{"compound": "Mn₂PCl", "space_group": "R3̄m, No. 166", "system": "at 3 GPa", "method": "PBE", "magnetic moment [μB per atom]": 0.00}
{"compound": "MnFePtPd", "space_group": "Cmmm", "method": "LDA (VWN)", "calculated band gap [eV]": 0.00}
{"compound": "ordered Hf₀.₅Zr₀.₅S₂", "space_group": "P4̄m2, No. 115", "method": "PET-OMAD-S (machine-learned potential)", "cell volume per atom [Å³ per atom]": 19.9}
{"compound": "CsCu₂Cl₃", "space_group": "Cmcm, No. 63", "method": "rev-vdW-DF2", "cell volume per atom [Å³ per atom]": 25.8, "expt.": "volume 26.35 Å³/atom (diffraction)"}
{"compound": "NbMoS₃Se", "space_group": "P3m1, No. 156", "system": "(0001) in-plane biaxial strain of +3.6%", "method": "r2SCAN+rVV10", "density of states within about 0.2 eV of the Fermi energy [states/eV per atom]": 0.466}
{"compound": "InBSb₂", "space_group": "P3m1, No. 156", "method": "PBE", "formation energy per atom [eV/atom]": 0.45}
{"compound": "IrCoAl₄", "space_group": "Cmmm, No. 65", "system": "[100] axis strained uniaxially by -0.75%", "method": "AM05", "density of states within about 0.2 eV of the Fermi energy [states/eV per atom]": 0.431}
{"compound": "tetragonal STO", "space_group": "I4/mcm, No. 140", "system": "[001] axis strained uniaxially by +1%", "method": "PET-OMat-S (machine-learned potential)", "remark": "without LO-TO splitting", "maximum zone-center phonon frequency (no LO-TO splitting) [cm-1]": 785, "expt.": "unstrained SrTiO3 (cubic perovskite, Pm-3m): highest zone-centre phonon 546 cm⁻¹ (earlier experimental reports)"}
{"compound": "ZrNb5N6", "space_group": "R32", "system": "+4.5% biaxial strain in the (10-10) plane, other dimensions held", "method": "PBEsol", "strain energy [meV/atom]": 93.75, "mean in-plane normal stress in the tension-positive convention [GPa]": 28.41}
{"compound": "Sr₂Y₂CP₂", "space_group": "P6̄m2, No. 187", "method": "PBEsol", "a-axis lattice constant [Å]": 4.132, "cell length c [Å]": 12.41, "mass per unit volume [g cm⁻³]": 3.865, "mean nearest-neighbour (NN) spacing [Å]": 2.724, "d_min(Y–first shell) [Å]": 2.385, "maximum first-shell bond length around yttrium [Å]": 2.900}
{"compound": "RuSi", "space_group": "P63/mmc", "system": "started as wurtzite", "method": "r²SCAN", "relative energy vs. the P213 polymorph [meV/atom]": 615.8}
{"compound": "CaSrSn2O6", "space_group": "P4/mmm", "method": "HSE06@PBE", "calculated direct band gap [eV]": 4.289}
{"compound": "HfPt₃S₈", "space_group": "C2/m, No. 12", "method": "PBE+D3(BJ)", "effective mass of electrons [m_0]": 0.48}
{"compound": "Ruddlesden–Popper Sr₃V₂O₇", "method": "LAK", "max. atomic spin moment m_s [μ_B]": 1.022}
{"compound": "ordered Ga₀.₅Al₀.₅N", "space_group": "P3m1, No. 156", "system": "(0001) in-plane biaxial strain of -3.6%", "method": "HSE06@PBE", "calculated band gap [eV]": 3.94}
{"compound": "ordered ZnS₀.₆Se₀.₄", "space_group": "R3m, No. 160", "system": "at 2 GPa", "method": "PBEsol", "remark": "without LO-TO splitting", "maximum zone-center phonon frequency (no LO-TO splitting) [cm-1]": 344}
{"compound": "ScAu₂FeO₄", "space_group": "C2/m, No. 12", "system": "(001) in-plane biaxial strain of -0.5%", "method": "PBE0", "calculated band gap [eV]": 2.06}
{"compound": "Tm₆Co₂Sn", "space_group": "Immm, No. 71", "method": "PBE", "formation energy per atom [eV/atom]": -0.36}
{"compound": "Ag₄FeCo₃O₈", "space_group": "R3̄m, No. 166", "method": "PBE+U", "a-axis lattice constant [Å]": 5.817, "cell length c [Å]": 17.99}
{"compound": "Al3V3N8", "space_group": "P-6", "system": "-1.6% uniaxial strain along [1-100]", "method": "PBE", "remark": "doubtful", "density of states within about 0.4 eV of the Fermi energy [states/eV per atom]": 0.161}
{"compound": "ordered SrMnSi₀.₅Ge₀.₅", "space_group": "Pmm2, No. 25", "method": "PBEsol", "formation energy per atom [eV/atom]": -0.07}
{"compound": "ordered W₀.₅Mo₀.₅N", "space_group": "P3̄m1, No. 164", "system": "[0001] axis strained uniaxially by -1.5%", "method": "PBEsol", "density of states within about 0.2 eV of the Fermi energy [states/eV per atom]": 0.437, "mean Fermi velocity ⟨v_F⟩ [10⁵ m/s]": 7.363}
{"compound": "rhombohedral germanium telluride", "system": "+2.25% (0001) biaxial strain, out-of-plane dimension fixed", "method": "HSE06@PBE", "calculated direct band gap [eV]": 1.127}
{"compound": "Hf₃Nb₃C₄", "space_group": "P3m1, No. 156", "method": "PBEsol", "density of states within about 0.2 eV of the Fermi energy [states/eV per atom]": 0.587}
{"compound": "chromium trioxide (CrO₃)", "space_group": "Ama2, No. 40", "system": "(001) in-plane biaxial strain of -2.4%", "method": "PBE+D3(BJ)", "a-axis lattice constant [Å]": 5.611, "unit-cell edge length b [Å]": 8.276, "cell length c [Å]": 4.872, "mass per unit volume [g cm⁻³]": 2.936, "mean nearest-neighbour (NN) spacing [Å]": 1.624, "d_min(O–first shell) [Å]": 1.581, "expt.": "CrO3 (Ama2): a = 5.743, b = 8.557, c = 4.789 Å (diffraction, on the paper's own axes); unstrained CrO3 (Ama2): density 2.74 g/cm³"}
{"compound": "Ge₇C", "space_group": "Amm2, No. 38", "method": "PBEsol", "density of states within about 0.2 eV of the Fermi energy [states/eV per atom]": 0.140}
{"compound": "Rb₂LuAgI₆", "space_group": "Fm3̄m, No. 225", "method": "PBE", "calculated band gap [eV]": 2.11}
{"compound": "YGaN₂", "space_group": "P3m1, No. 156", "method": "HSE06", "calculated band gap [eV]": 1.94}
{"compound": "LiMg", "space_group": "P-6m2", "system": "+1.5% biaxial strain in the (10-10) plane", "method": "PBE", "lowest ω_opt(Γ) (< 0 if imaginary) [cm-1]": 122.2}
{"compound": "Mg₂TiMnO₆", "space_group": "P4/mmm, No. 123", "method": "PBEsol", "remark": "not the ground state; doubtful", "density of states within about 0.2 eV of the Fermi energy [states/eV per atom]": 0.065, "electron spin polarization in an energy window around E_F [%]": 61.23}
{"compound": "vanadium ditelluride (VTe₂)", "system": "2D sheet", "method": "r²SCAN", "remark": "doubtful", "vacuum work function [eV]": 4.61}
{"compound": "ordered ZnSe₀.₅Te₀.₅", "space_group": "P3m1, No. 156", "method": "PBEsol", "effective mass of electrons [m_0]": 0.09}